DFT results

We ran DFT-PBEsol on Au replacing W (AuW) in WSrO4 (C2/c) (1 in 4) and found that its total magnetic moment per cell is 3 μB and its largest single-site spin moment (m_max) is 0.587 μB.
When Ni4TaZr (F-43m) is calculated with DFT-PBEsol, the formation energy per atom is -0.32 eV per atom.
We ran r2SCAN+SOC on Cu2BeBr4 (I-42m) and found that its calculated smallest direct gap is 2.201 eV.
We ran DFT-r2SCAN on a neutral Ge vacancy defect (VGe) (site 2 of 9) in ordered Sn0.4375Ge0.5625 (P3m1) (48-atom cell) and found that its average outward breathing displacement of the defect's nearest neighbours is -0.434 Å and its maximum change in position of a host atom is 0.564 Å.
When the AgW7 (100) surface (Cmmm) (7.9 Å film) is calculated with DFT-PBEsol, the density of electronic states g(E) within roughly 0.2 eV on either side of the Fermi level is 0.820 states/eV per atom.
We ran DFT-HSE06 on neutral interstitial H (H_i) in Rh3Ge2 (P-3m1) (30-atom cell, Ge-rich) (remark: doubtful: it includes the strain energy of another functional's geometry) and found that its ΔEf is 0.37 eV.
When Pt replacing Bi (PtBi) in rhombohedral TaBiBa2O6 (1 in 4) is calculated with DFT-PBEsol, the calculated largest gap near EF is 0.923 eV and the calculated HOMO-LUMO gap is 0.000 eV. Experimentally, TaBiBa2O6 (R-3) has a band gap of 3.2 eV (film, 40 nm, optical absorption).
When the K2RbI3 (11-20) surface (P-3m1) (12.6 Å film) is calculated with DFT-HSE06, the ionization potential (IP) is 5.94 eV.
We ran DFT-r2SCAN on AuKO2 (Cmcm) and found that its a-axis length is 4.232 Å, its unit-cell edge length b is 11.99 Å and its cell parameter along the c axis is 6.009 Å.
When the TaB2 (100) surface (I41/amd) (6.4 Å film) is calculated with DFT-PBEsol, the work function Φ is 5.25 eV. Experimentally, TaB2 (P6/mmm) has a work function of 4.06 eV (extrapolated to 0 K from linear high-temperature dependence).
When Au15Pt (P-6m2) is calculated with DFT-r2SCAN, the a-axis length is 5.724 Å and the cell parameter along the c axis is 9.827 Å.
We ran LAK on the 1T-NiLi2O2 (0001) surface (14.8 Å film) and found that its net magnetization is 0.40 μB per atom.
When the Rh5Ti (100) surface (Cmmm) (7.6 Å film) is calculated with DFT-HSE06, the work function Φ is 4.71 eV.
We ran vdW-DF3-opt1 on the BaAsF (010) surface (C2/m) (4.5 Å film) and found that its work function Φ is 2.95 eV.
When a neutral Nb-on-Pt antisite defect (NbPt) in PtNb6Ge (Pm-3) (32-atom cell, from the pure elements) is calculated with DFT-r2SCAN, the ΔEf is 1.18 eV.
We ran PET-OMat-S (machine-learned potential) on Ga2PdRu (Fm-3m) and found that its bulk modulus K is 162 GPa.
We ran DFT-r2SCAN on the In4MgCa3 (110) surface (P4/mmm) (10.5 Å film) (remark: doubtful: the cells may differ in a second way, such as a distortion that only some of them made, so their differences needn't come from the stated change) and found that its work function Φ is 3.21 eV.
We ran DFT-r2SCAN on Cu10Ni5Co (Cmmm) and found that its ρ is 9.224 g/cm³, its mean nearest-neighbour distance is 2.472 Å, its a-axis length is 7.105 Å, its unit-cell edge length b is 9.973 Å, its cell parameter along the c axis is 5.020 Å and its mean nearest-neighbour (NN) distance of nickel for a coordination number of 12 is 2.501 Å.
When the (10-11) surface of CaMg3 (P63/mmc) (3.9 Å film) is calculated with DFT-r2SCAN (remark: doubtful), the density of electronic states g(E) within roughly 0.2 eV on either side of the Fermi level is 0.690 states/eV per atom.
We ran DFT-PBEsol on GaAlMn2Ir2Fe2 (P-4m2) and found that its ρ is 11.35 g/cm³, its mean nearest-neighbour distance is 2.549 Å, its mean nearest-neighbour (NN) distance of gallium for a coordination number of 8 is 2.558 Å and its mean nearest-neighbour (NN) distance of aluminum for a coordination number of 8 is 2.554 Å.
We ran DFT (LDA) on the (110) surface of CaCuAs (I41md) (4.3 Å film) (remark: doubtful: the gap is so narrow that the bands may be crossed or inverted) and found that its calculated band gap is 0.12 eV.
When YLaSi2O7 (C2) is calculated with DFT-r2SCAN, the mean nearest-neighbour (NN) distance of yttrium for a coordination number of 6 is 2.266 Å and the mean nearest-neighbour (NN) distance of lanthanum for a coordination number of 6 is 2.438 Å.
We ran DFT-HSE06 on Al substituting for Zn in Sc4AgZn2In (R-3m) (1 in 8) and found that its density of electronic states g(E) within roughly 0.4 eV on either side of the Fermi level is 0.529 states/eV per atom.
When a neutral Sn vacancy (site 1 of 4) in Sn8GeSi7 (P-4) (32-atom cell, from the pure elements) is calculated with DFT-HSE06 (remark: doubtful: it includes the strain energy of another functional's geometry), the ΔEf is 3.70 eV.